| Formula | Method | Volume [Å³/atom] | measured |
|---|---|---|---|
| L12 Zr3Al | vdW-DF2 | 22 | volume = 21.18 Å³/atom (diffraction) |